[vdW-DF3-opt1] tiemannite (mercuric selenide): volume = 29 Å³ per atom; vs experiment: volume = 28.07 Å³/atom (diffraction)
[GGA-PBEsol] Sr3Al2Ge2 in Immm, under biaxial strain of -1.5% in the (100) plane: volume = 27 Å³ per atom
[r²SCAN] TaAs (tantalum arsenide) in I4_1md, uniaxial strain ε = +2% along [100]: volume = 17 Å³ per atom
[r²SCAN] Pb2TiRuO6 in P4/mmm: volume = 12 Å³ per atom
[PET-OMat-S (machine-learned potential)] CaPt4In2Sn in R-3m (remark: doubtful: it relaxed to a cell whose proportions differ from the given one's by over 8%): volume = 20 Å³ per atom
[Stillinger-Weber (force field)] CdHg4Se3STe in C2221: volume = 28 Å³ per atom
[HSE] Cu2MnSiS3Se in Cm, at p = 2.5 GPa: volume = 19 Å³ per atom
[MACE-MPA-0 (machine-learned potential)] La2Cr3Si in P6_3/mmc: volume = 19 Å³ per atom
[r2SCAN+D3(BJ)] LiCdI3 in C2/m, uniaxial strain ε = -1.6% along [100]: volume = 36 Å³ per atom
[GGA-PBEsol] Zn2TiO4 in P4322, +0.75% biaxial strain in the (001) plane: volume = 11 Å³ per atom; vs experiment: unstrained Zn2TiO4 (P4322): volume = 10.81 Å³/atom (diffraction)
[GGA-PBEsol] NaScAg2Cl6 in R3, at p = 6 GPa: volume = 20 Å³ per atom
[GGA-PBEsol] Au2CuPbTe4 in I-42m: volume = 30 Å³ per atom
[r2SCAN+D3(BJ)] C22H14N2 in P21/c, at 4 GPa: volume = 8 Å³ per atom; vs experiment: C22H14N2 (P21/c) at ambient pressure: volume = 9.59 Å³/atom (293 K, diffraction)
[PET-OMat-S (machine-learned potential)] Pb3Ge5Se2Te6 in Cm, uniaxial strain ε = -1% along [100]: volume = 30 Å³ per atom
[r²SCAN] TaPt6Ni2 in C2/m: volume = 14 Å³ per atom
[CHGNet 0.3.0 (machine-learned potential)] cubic Laves phase uranium dialuminide: volume = 19 Å³ per atom
[r²SCAN] W5Te8 in C2/m: volume = 24 Å³ per atom
[HSE06+D3] CaAu2GeS2Se2 in C2: volume = 25 Å³ per atom
[WC] Cd5S2Se3 in I4/mmm, -3.6% uniaxial strain along [001]: volume = 21 Å³ per atom
[r²SCAN] Y2OsNiGe4 in Amm2: volume = 19 Å³ per atom
[GGA-PBEsol] Pt2Ni3In4 in P3m1: volume = 17 Å³ per atom
[GGA-PBEsol] 211 MAX phase vanadium aluminum carbide: volume = 12 Å³ per atom
[HSE06+D3] Sc2Sb2Se3Te3 in Pm, at 1 GPa: volume = 27 Å³ per atom
[PET-OMat-S+D3(BJ) (machine-learned potential)] SnSSe in Ima2, ordered Ima2 structure with 57% unlike-atom pairs: volume = 30 Å³ per atom
[MACE-MPA-0 (machine-learned potential)] WIr3Co2 in C2/m: volume = 14 Å³ per atom
[r²SCAN] InAl3SbAs3 in P3m1: volume = 26 Å³ per atom
[PET-OMAD-S (machine-learned potential)] Hf3NiN in Cmcm: volume = 15 Å³ per atom
[MACE-MPA-0 (machine-learned potential)] MgGeAl2In2O8 in Cm: volume = 12 Å³ per atom
[GGA-PBEsol] W2Pt4Ni3 in C2/m, uniaxial strain ε = -2.4% along [100]: volume = 13 Å³ per atom
[r²SCAN] Ta3Co5 in Cmmm: volume = 13 Å³ per atom
[PET-OMat-S (machine-learned potential)] ordered Sn0.125Ge0.125Si0.75 in P1: volume = 22 Å³ per atom
[MACE-MPA-0 (machine-learned potential)] chalcopyrite silver indium telluride, at p = 2 GPa: volume = 33 Å³ per atom; vs experiment: AgInTe2 (I-42d) at ambient pressure: volume = 33.02 Å³/atom (diffraction)